Simulation summary

## orthorhombic SiP [#36]
SevenNet-0+D3(BJ) (machine-learned potential) results
atomic volume: 19.5 Å³ per atom
observed: volume = 20.64 Å³/atom (293 K, diffraction)